{"compound": "HfGeO₄", "space_group": "P2₁/c, #14", "method": "revPBE", "electron effective mass [m0]": 0.41}
{"compound": "VOBr", "system": "ultrathin sheet, +4% biaxial strain in its plane", "method": "optB86b-vdW+U", "electron affinity (EA) [eV]": 6.18}
{"compound": "4H-CdI₂", "method": "PET-OMat-S+D3(BJ) (machine-learned potential)", "cell volume per atom [A^3/atom]": 35.7, "lab value": "CdI2 (P3m1): volume = 35.47 Å³/atom (diffraction)"}
{"compound": "C14 ScFe₂", "space_group": "P6₃/mmc, #194", "system": "+2% biaxial strain in the (0001) plane", "method": "TPSS", "average DOS within approximately ±0.4 eV of the Fermi level [states/eV per atom]": 0.895, "degree of spin polarisation around E_F [%]": 1.53, "maximum local spin moment [μB]": 1.721}
{"compound": "In4AlGaSe3S3", "space_group": "Cm", "system": "+1% biaxial strain in the (001) plane", "method": "DFT (LDA)", "electron effective mass [m0]": 0.24}
{"compound": "AlInO₃", "space_group": "R3̄c, #167", "system": "on the lattice of ScInO3", "method": "DFT-r2SCAN", "electron effective mass [m0]": 0.21}
{"compound": "Ni", "space_group": "Fm3̄m, #225", "method": "DFT-PBE", "remark": "doubtful", "net magnetic moment μ [μB per atom]": 0.59, "lab value": "saturation moment per atom = 0.616 μB (fcc, ground state, T = 0)"}
{"compound": "YVSi3", "space_group": "P63/mmc", "method": "DFT-PBE", "maximum local spin moment [μB]": 0.000}
{"compound": "NdLaTe₆", "system": "ultrathin sheet", "method": "r²SCAN+D3(BJ)", "maximum local spin moment [μB]": 3.141}
{"compound": "rhombohedral Bi", "space_group": "R-3m", "system": "-0.75% biaxial strain in the (0001) plane", "method": "PET-MAD-S 1.6 (machine-learned potential)", "remark": "without LO-TO splitting", "maximum zone-center phonon frequency (no LO-TO splitting) [1/cm]": 111, "lab value": "unstrained Bi (rhombohedral (A7), R-3m): highest zone-centre phonon = 98 cm⁻¹ (Raman)"}
{"compound": "elpasolite Cs₂AgBiBr₆", "system": "-2.4% biaxial strain in the (001) plane", "method": "DFT-PBE", "calculated smallest valence-to-conduction band gap at the same k-point [eV]": 2.239, "lab value": "Cs2AgBiBr6 (Fm-3m): smallest direct gap = 2.5 eV (film, optical absorption)"}
{"compound": "body-centered cubic Nb", "method": "MACE-MPA-0 (machine-learned potential)", "cell volume per atom [A^3/atom]": 18.2, "lab value": "volume = 18.56 Å³/atom (diffraction)"}
{"compound": "GaAl₂P₃", "space_group": "I4̄m2, #119", "system": "+2% biaxial strain in the (100) plane", "method": "GFN1-xTB (tight binding)", "strain-induced change in total energy [meV atom⁻¹]": 7.516, "direction-averaged in-plane stress σ_ip (positive for tension) [GPa]": 2.718}
{"compound": "YNbO4", "space_group": "P21", "system": "-3% biaxial strain in the (001) plane", "method": "DFT-r2SCAN", "remark": "doubtful", "min. O–1NN distance [Å]": 1.900}
{"compound": "SnO₂", "space_group": "Fd3̄m, #227", "method": "optB88-vdW", "remark": "doubtful", "harmonic mean of the directional hole effective masses [m0]": 2.602}
{"compound": "Ni2CuSn", "space_group": "Fm-3m", "method": "DFT-PBE", "cell volume per atom [A^3/atom]": 13.4, "lab value": "volume = 13.05 Å³/atom (diffraction)"}